wurtzite ZnTe (#186), [0001] axis strained uniaxially by +1.5% by PBEsol on HSE06 bands with spin–orbit coupling -> electron mobility averaged over all directions at 300 K 1137 cm² V⁻¹ s⁻¹, electron mobility along the stress direction at 300 K 1309 cm² V⁻¹ s⁻¹, μn (⊥ stress, avg., 300 K) 1050 cm² V⁻¹ s⁻¹, directionally averaged hole mobility at 300 K 183.1 cm² V⁻¹ s⁻¹, longitudinal hole mobility μh (along the stress, T = 300 K) 88.98 cm² V⁻¹ s⁻¹, average μh normal to the stress axis at 300 K 230.1 cm² V⁻¹ s⁻¹; vs observed: unstrained ZnTe (F-43m): electron mobility = 340 cm²/(V s) (298 K); unstrained ZnTe (zinc blende, F-43m): hole mobility = 100 cm²/(V s) (approximate)
SiP (#160) by PBEsol on HSE06 bands with spin–orbit coupling -> electron mobility averaged over all directions at 300 K 409.0 cm² V⁻¹ s⁻¹, mobility of electrons within the basal plane at T = 300 K 483.2 cm² V⁻¹ s⁻¹, μn (∥ c, T = 300 K) 260.5 cm² V⁻¹ s⁻¹, electron mobility along the stress direction at 300 K 483.2 cm² V⁻¹ s⁻¹, μn (⊥ stress, avg., 300 K) 371.8 cm² V⁻¹ s⁻¹, directionally averaged hole mobility at 300 K 307.5 cm² V⁻¹ s⁻¹
HfSnS4 (P-3m1) by PBEsol on HSE06 bands with spin–orbit coupling -> electron mobility averaged over all directions at 300 K 54.76 cm² V⁻¹ s⁻¹, mobility of electrons within the basal plane at T = 300 K 64.39 cm² V⁻¹ s⁻¹, μn (∥ c, T = 300 K) 35.49 cm² V⁻¹ s⁻¹
indium aluminum nitride (InAlN₂) (#166), at p = 5 GPa by PBEsol on HSE06 bands with spin–orbit coupling -> electron mobility averaged over all directions at 300 K 882.6 cm² V⁻¹ s⁻¹, mobility of electrons within the basal plane at T = 300 K 839.0 cm² V⁻¹ s⁻¹, μn (∥ c, T = 300 K) 969.8 cm² V⁻¹ s⁻¹, directionally averaged hole mobility at 300 K 79.92 cm² V⁻¹ s⁻¹, μh (⊥ c, 300 K) 56.66 cm² V⁻¹ s⁻¹, c-axis hole mobility at 300 K 126.5 cm² V⁻¹ s⁻¹
SrBePH (#156) by PBEsol on HSE06 bands with spin–orbit coupling -> electron mobility averaged over all directions at 300 K 69.35 cm² V⁻¹ s⁻¹, mobility of electrons within the basal plane at T = 300 K 80.50 cm² V⁻¹ s⁻¹, μn (∥ c, T = 300 K) 47.07 cm² V⁻¹ s⁻¹, directionally averaged hole mobility at 300 K 85.02 cm² V⁻¹ s⁻¹, μh (⊥ c, 300 K) 90.70 cm² V⁻¹ s⁻¹, c-axis hole mobility at 300 K 73.64 cm² V⁻¹ s⁻¹
CdZnSeTe (#160), under biaxial strain of +0.8% in the (101̄0) plane by PBEsol on HSE06 bands with spin–orbit coupling -> electron mobility averaged over all directions at 300 K 846.8 cm² V⁻¹ s⁻¹, average electron mobility μe parallel to the strain plane at 300 K 850.6 cm² V⁻¹ s⁻¹, μe at 300 K (⊥ strained plane) 839.2 cm² V⁻¹ s⁻¹, directionally averaged hole mobility at 300 K 134.7 cm² V⁻¹ s⁻¹, μh (strain-plane average, 300 K) 96.86 cm² V⁻¹ s⁻¹, mobility of holes along the normal to the strained plane at T = 300 K 210.4 cm² V⁻¹ s⁻¹
rhombohedral BN, under biaxial strain of -1% in the (0001) plane by PBEsol on HSE06 bands with spin–orbit coupling (remark: doubtful: the result may have an error that comes from the set-up or the analysis) -> electron mobility averaged over all directions at 300 K 173.6 cm² V⁻¹ s⁻¹, average electron mobility μe parallel to the strain plane at 300 K 188.6 cm² V⁻¹ s⁻¹, μe at 300 K (⊥ strained plane) 143.6 cm² V⁻¹ s⁻¹, directionally averaged hole mobility at 300 K 134.1 cm² V⁻¹ s⁻¹, μh (strain-plane average, 300 K) 189.3 cm² V⁻¹ s⁻¹, mobility of holes along the normal to the strained plane at T = 300 K 23.44 cm² V⁻¹ s⁻¹; vs observed: BN (zincblende, F-43m): electron mobility = 200 cm²/(V s) (n-type, highest achieved, donor density 6e16 cm-3); unstrained BN (cubic, F-43m): hole mobility = 500 cm²/(V s) (300 K)
ScAlN2 (P4/nmm) by PBEsol on HSE06 bands with spin–orbit coupling (remark: doubtful) -> electron mobility averaged over all directions at 300 K 224.6 cm² V⁻¹ s⁻¹, mobility of electrons within the basal plane at T = 300 K 335.9 cm² V⁻¹ s⁻¹, directionally averaged hole mobility at 300 K 156.2 cm² V⁻¹ s⁻¹, μh (⊥ c, 300 K) 182.7 cm² V⁻¹ s⁻¹
B2NP (I-42d), -1.2% biaxial strain in the (001) plane by PBEsol on HSE06 bands with spin–orbit coupling -> electron mobility averaged over all directions at 300 K 906.4 cm² V⁻¹ s⁻¹, μe at 300 K (⊥ strained plane) 1281 cm² V⁻¹ s⁻¹, directionally averaged hole mobility at 300 K 209.9 cm² V⁻¹ s⁻¹, μh (strain-plane average, 300 K) 181.4 cm² V⁻¹ s⁻¹
Si2CGe (I-42d) by PBEsol on HSE06 bands with spin–orbit coupling -> electron mobility averaged over all directions at 300 K 1935 cm² V⁻¹ s⁻¹, mobility of electrons within the basal plane at T = 300 K 2726 cm² V⁻¹ s⁻¹, μn (∥ c, T = 300 K) 353.7 cm² V⁻¹ s⁻¹, average electron mobility μe parallel to the strain plane at 300 K 2726 cm² V⁻¹ s⁻¹, μe at 300 K (⊥ strained plane) 353.7 cm² V⁻¹ s⁻¹, directionally averaged hole mobility at 300 K 69.35 cm² V⁻¹ s⁻¹
zinc-blende GaN, [111] axis strained uniaxially by +3% by PBEsol on HSE06 bands with spin–orbit coupling -> electron mobility averaged over all directions at 300 K 2083 cm² V⁻¹ s⁻¹, electron mobility along the stress direction at 300 K 2198 cm² V⁻¹ s⁻¹, μn (⊥ stress, avg., 300 K) 2026 cm² V⁻¹ s⁻¹, directionally averaged hole mobility at 300 K 111.5 cm² V⁻¹ s⁻¹, longitudinal hole mobility μh (along the stress, T = 300 K) 41.72 cm² V⁻¹ s⁻¹, average μh normal to the stress axis at 300 K 146.4 cm² V⁻¹ s⁻¹; vs observed: GaN (zincblende, F-43m): hole mobility = 40 cm²/(V s) (8e+16 carriers per cm³, p-type, highest measured); unstrained GaN (β, F-43m): electron mobility = 760 cm²/(V s) (300 K, Hall mobility, relatively pure samples)
Cd₂SSe (#115) by PBEsol on HSE06 bands with spin–orbit coupling (remark: doubtful) -> electron mobility averaged over all directions at 300 K 542.7 cm² V⁻¹ s⁻¹, mobility of electrons within the basal plane at T = 300 K 545.8 cm² V⁻¹ s⁻¹, μn (∥ c, T = 300 K) 536.3 cm² V⁻¹ s⁻¹, directionally averaged hole mobility at 300 K 40.57 cm² V⁻¹ s⁻¹, μh (⊥ c, 300 K) 44.02 cm² V⁻¹ s⁻¹, c-axis hole mobility at 300 K 33.66 cm² V⁻¹ s⁻¹
Al₂BP₂As (#156), under biaxial strain of +1% in the (0001) plane by PBEsol on HSE06 bands with spin–orbit coupling -> electron mobility averaged over all directions at 300 K 432.8 cm² V⁻¹ s⁻¹, average electron mobility μe parallel to the strain plane at 300 K 425.7 cm² V⁻¹ s⁻¹, μe at 300 K (⊥ strained plane) 447.0 cm² V⁻¹ s⁻¹, directionally averaged hole mobility at 300 K 268.0 cm² V⁻¹ s⁻¹, μh (strain-plane average, 300 K) 370.5 cm² V⁻¹ s⁻¹, mobility of holes along the normal to the strained plane at T = 300 K 63.03 cm² V⁻¹ s⁻¹
Mg3ZnO4 (P-6m2) by PBEsol on HSE06 bands with spin–orbit coupling -> electron mobility averaged over all directions at 300 K 218.9 cm² V⁻¹ s⁻¹, mobility of electrons within the basal plane at T = 300 K 231.9 cm² V⁻¹ s⁻¹, μn (∥ c, T = 300 K) 193.0 cm² V⁻¹ s⁻¹, average electron mobility μe parallel to the strain plane at 300 K 231.9 cm² V⁻¹ s⁻¹, μe at 300 K (⊥ strained plane) 193.0 cm² V⁻¹ s⁻¹
Li-Zr-Rh-Sn compound LiZrRhSn (#216) by PBEsol on HSE06 bands with spin–orbit coupling -> electron mobility averaged over all directions at 300 K 12.51 cm² V⁻¹ s⁻¹, average electron mobility μe parallel to the strain plane at 300 K 12.51 cm² V⁻¹ s⁻¹, μe at 300 K (⊥ strained plane) 12.51 cm² V⁻¹ s⁻¹, directionally averaged hole mobility at 300 K 26.89 cm² V⁻¹ s⁻¹, μh (strain-plane average, 300 K) 26.89 cm² V⁻¹ s⁻¹, mobility of holes along the normal to the strained plane at T = 300 K 26.89 cm² V⁻¹ s⁻¹
Ga₂SeS (#160), under biaxial strain of +1% in the (0001) plane by PBEsol on HSE06 bands with spin–orbit coupling -> electron mobility averaged over all directions at 300 K 110.5 cm² V⁻¹ s⁻¹, average electron mobility μe parallel to the strain plane at 300 K 112.1 cm² V⁻¹ s⁻¹, μe at 300 K (⊥ strained plane) 107.4 cm² V⁻¹ s⁻¹, directionally averaged hole mobility at 300 K 86.69 cm² V⁻¹ s⁻¹, μh (strain-plane average, 300 K) 31.75 cm² V⁻¹ s⁻¹, mobility of holes along the normal to the strained plane at T = 300 K 196.6 cm² V⁻¹ s⁻¹; vs observed: Ga2SeS (alloy, P63/mmc): electron mobility = 80 cm²/(V s) (1.5e+12 carriers per cm³, 295 K, Hall mobility, Hall effect)
half-Heusler TaPtGa by PBEsol on HSE06 bands with spin–orbit coupling -> electron mobility averaged over all directions at 300 K 541.9 cm² V⁻¹ s⁻¹, directionally averaged hole mobility at 300 K 225.9 cm² V⁻¹ s⁻¹
rhombohedral BS by PBEsol on HSE06 bands with spin–orbit coupling -> electron mobility averaged over all directions at 300 K 151.1 cm² V⁻¹ s⁻¹, mobility of electrons within the basal plane at T = 300 K 187.0 cm² V⁻¹ s⁻¹, μn (∥ c, T = 300 K) 79.39 cm² V⁻¹ s⁻¹, directionally averaged hole mobility at 300 K 169.3 cm² V⁻¹ s⁻¹, μh (⊥ c, 300 K) 93.15 cm² V⁻¹ s⁻¹
BeZn₂SeTe₂ (#156) by PBEsol on HSE06 bands with spin–orbit coupling -> electron mobility averaged over all directions at 300 K 736.2 cm² V⁻¹ s⁻¹, mobility of electrons within the basal plane at T = 300 K 715.8 cm² V⁻¹ s⁻¹, μn (∥ c, T = 300 K) 777.2 cm² V⁻¹ s⁻¹, directionally averaged hole mobility at 300 K 182.5 cm² V⁻¹ s⁻¹, μh (⊥ c, 300 K) 253.4 cm² V⁻¹ s⁻¹, c-axis hole mobility at 300 K 40.87 cm² V⁻¹ s⁻¹
Mg2CdZnO4 (P4mm), -1.5% biaxial strain in the (001) plane by PBEsol on HSE06 bands with spin–orbit coupling -> electron mobility averaged over all directions at 300 K 127.6 cm² V⁻¹ s⁻¹, average electron mobility μe parallel to the strain plane at 300 K 145.1 cm² V⁻¹ s⁻¹, μe at 300 K (⊥ strained plane) 92.50 cm² V⁻¹ s⁻¹
AlBNAs (#160), under biaxial strain of -2% in the (112̄0) plane by PBEsol on HSE06 bands with spin–orbit coupling -> electron mobility averaged over all directions at 300 K 449.6 cm² V⁻¹ s⁻¹, average electron mobility μe parallel to the strain plane at 300 K 442.9 cm² V⁻¹ s⁻¹, μe at 300 K (⊥ strained plane) 463.0 cm² V⁻¹ s⁻¹
magnesium tin selenide (MgSnSe₂) (#166) by PBEsol on HSE06 bands with spin–orbit coupling -> electron mobility averaged over all directions at 300 K 96.50 cm² V⁻¹ s⁻¹, mobility of electrons within the basal plane at T = 300 K 80.69 cm² V⁻¹ s⁻¹, μn (∥ c, T = 300 K) 128.1 cm² V⁻¹ s⁻¹, directionally averaged hole mobility at 300 K 126.8 cm² V⁻¹ s⁻¹, μh (⊥ c, 300 K) 84.00 cm² V⁻¹ s⁻¹, c-axis hole mobility at 300 K 212.3 cm² V⁻¹ s⁻¹
half-Heusler ZrPdSn by PBEsol on HSE06 bands with spin–orbit coupling -> electron mobility averaged over all directions at 300 K 242.4 cm² V⁻¹ s⁻¹, average electron mobility μe parallel to the strain plane at 300 K 242.4 cm² V⁻¹ s⁻¹, μe at 300 K (⊥ strained plane) 242.4 cm² V⁻¹ s⁻¹, directionally averaged hole mobility at 300 K 121.4 cm² V⁻¹ s⁻¹, μh (strain-plane average, 300 K) 121.4 cm² V⁻¹ s⁻¹, mobility of holes along the normal to the strained plane at T = 300 K 121.4 cm² V⁻¹ s⁻¹
GeSi₂ (#119), [001] axis strained uniaxially by -2.4% by PBEsol on HSE06 bands with spin–orbit coupling (remark: doubtful) -> electron mobility averaged over all directions at 300 K 1910 cm² V⁻¹ s⁻¹, electron mobility along the stress direction at 300 K 394.1 cm² V⁻¹ s⁻¹, μn (⊥ stress, avg., 300 K) 2667 cm² V⁻¹ s⁻¹
lithium yttrium selenide (LiYSe₂) (#156) by PBEsol on HSE06 bands with spin–orbit coupling -> electron mobility averaged over all directions at 300 K 13.27 cm² V⁻¹ s⁻¹, mobility of electrons within the basal plane at T = 300 K 19.06 cm² V⁻¹ s⁻¹, μn (∥ c, T = 300 K) 1.703 cm² V⁻¹ s⁻¹, directionally averaged hole mobility at 300 K 36.22 cm² V⁻¹ s⁻¹, μh (⊥ c, 300 K) 47.21 cm² V⁻¹ s⁻¹, c-axis hole mobility at 300 K 14.24 cm² V⁻¹ s⁻¹
AlBP₂ (#156) by PBEsol on HSE06 bands with spin–orbit coupling -> electron mobility averaged over all directions at 300 K 655.7 cm² V⁻¹ s⁻¹, mobility of electrons within the basal plane at T = 300 K 592.6 cm² V⁻¹ s⁻¹, μn (∥ c, T = 300 K) 781.9 cm² V⁻¹ s⁻¹, electron mobility along the stress direction at 300 K 592.6 cm² V⁻¹ s⁻¹, μn (⊥ stress, avg., 300 K) 687.2 cm² V⁻¹ s⁻¹, directionally averaged hole mobility at 300 K 301.1 cm² V⁻¹ s⁻¹
ZnSiN₂ (#166) by PBEsol on HSE06 bands with spin–orbit coupling (remark: doubtful) -> electron mobility averaged over all directions at 300 K 135.0 cm² V⁻¹ s⁻¹, mobility of electrons within the basal plane at T = 300 K 130.8 cm² V⁻¹ s⁻¹, μn (∥ c, T = 300 K) 143.4 cm² V⁻¹ s⁻¹, electron mobility along the stress direction at 300 K 143.4 cm² V⁻¹ s⁻¹, μn (⊥ stress, avg., 300 K) 130.8 cm² V⁻¹ s⁻¹
GaAl₂As₂P (#119) by PBEsol on HSE06 bands with spin–orbit coupling -> electron mobility averaged over all directions at 300 K 382.9 cm² V⁻¹ s⁻¹, mobility of electrons within the basal plane at T = 300 K 346.6 cm² V⁻¹ s⁻¹, μn (∥ c, T = 300 K) 455.6 cm² V⁻¹ s⁻¹, directionally averaged hole mobility at 300 K 253.9 cm² V⁻¹ s⁻¹, μh (⊥ c, 300 K) 275.1 cm² V⁻¹ s⁻¹, c-axis hole mobility at 300 K 211.7 cm² V⁻¹ s⁻¹
calcium iridium hydride (Ca₂IrH₅) (#107) by PBEsol on HSE06 bands with spin–orbit coupling -> electron mobility averaged over all directions at 300 K 39.06 cm² V⁻¹ s⁻¹, mobility of electrons within the basal plane at T = 300 K 35.33 cm² V⁻¹ s⁻¹, μn (∥ c, T = 300 K) 46.51 cm² V⁻¹ s⁻¹
KLiBe2P2 (P-3m1) by PBEsol on HSE06 bands with spin–orbit coupling -> electron mobility averaged over all directions at 300 K 37.81 cm² V⁻¹ s⁻¹, mobility of electrons within the basal plane at T = 300 K 43.63 cm² V⁻¹ s⁻¹, μn (∥ c, T = 300 K) 26.18 cm² V⁻¹ s⁻¹, directionally averaged hole mobility at 300 K 43.70 cm² V⁻¹ s⁻¹, μh (⊥ c, 300 K) 64.21 cm² V⁻¹ s⁻¹, c-axis hole mobility at 300 K 2.665 cm² V⁻¹ s⁻¹
cesium lithium cadmium sulfide (CsLiCdS₂) (#156) by PBEsol on HSE06 bands with spin–orbit coupling -> electron mobility averaged over all directions at 300 K 117.1 cm² V⁻¹ s⁻¹, mobility of electrons within the basal plane at T = 300 K 130.2 cm² V⁻¹ s⁻¹, μn (∥ c, T = 300 K) 90.83 cm² V⁻¹ s⁻¹
AlBN₂ (#115) by PBEsol on HSE06 bands with spin–orbit coupling -> electron mobility averaged over all directions at 300 K 663.4 cm² V⁻¹ s⁻¹, mobility of electrons within the basal plane at T = 300 K 779.7 cm² V⁻¹ s⁻¹, μn (∥ c, T = 300 K) 430.8 cm² V⁻¹ s⁻¹, directionally averaged hole mobility at 300 K 93.64 cm² V⁻¹ s⁻¹, μh (⊥ c, 300 K) 106.7 cm² V⁻¹ s⁻¹, c-axis hole mobility at 300 K 67.47 cm² V⁻¹ s⁻¹